Simulation summary

Q: What does r2SCAN+U give for trigonal MnSb2O6 (manganese(II) antimonate) (P321, trigonal) (remark: the magnetic order is undecided)?
A: The net spin moment is 0.2 μ_B/atom.
Measurements on MnSb2O6 (P321) find a saturation moment per atom of 0.5444 μB (trigonal chiral layered, powder, in a saturating field, 2.4 K, pulsed-field magnetisation).